Computed values

TaSiC2 (space group P3m1) | SevenNet-0 (machine-learned potential) | enthalpy of formation -0.17 eV atom⁻¹
SnSSe (space group Cm), Cm order with 42% unlike pairs | PBE0 | calculated band gap 2.03 eV [measured: SnSSe (alloy, P-3m1): band gap = 1.59 eV (nanostructure, diffuse reflectance)]
BaSrTi2O6 (space group P4/mmm), P4/mmm order with 67% unlike pairs | PBEsol | calculated band gap 1.83 eV [measured: Ba0.5Sr0.5TiO3 (alloy, Pm-3m): optical gap = 3.96 eV (film)]
Mg3Zn4O7 (space group R3m), (11-20) biaxial strain, ε = +1% | SevenNet-l3i5 (machine-learned potential) | volume per atom 12.5 Å^3/atom
Cr3Fe3Bi2 (space group P-6m2) | MACE-MPA-0 (machine-learned potential) | lowest optical-branch frequency at the BZ center (negative for an imaginary mode) 53.18 cm-1
SnSi2CGe2 (space group P3m1), under 10 GPa pressure | WC+SOC | electronic density of states near the Fermi level (within about 0.4 eV) 0.154 states/eV per atom
InGaSSe, 2D form | PBE | calculated band gap 1.34 eV
NbRu2Al (space group P4/mmm), +6.75% shear, axes [110] and [001] | r2SCAN (remark: without LO-TO splitting) | ω_max(Γ) 381 cm-1
In2GaP2Sb (space group P3m1) | LDA | enthalpy of formation -0.12 eV atom⁻¹
LaPdCdCu (space group F-43m) | PBEsol | enthalpy of formation -0.35 eV atom⁻¹
alpha-aluminum fluoride (space group R-3c) | PBEsol | volume per atom 11.1 Å^3/atom [measured: volume = 10.92 Å³/atom (diffraction)]
ZrWTe8 (space group P422) | PET-OMat-S (machine-learned potential) | enthalpy of formation -0.28 eV atom⁻¹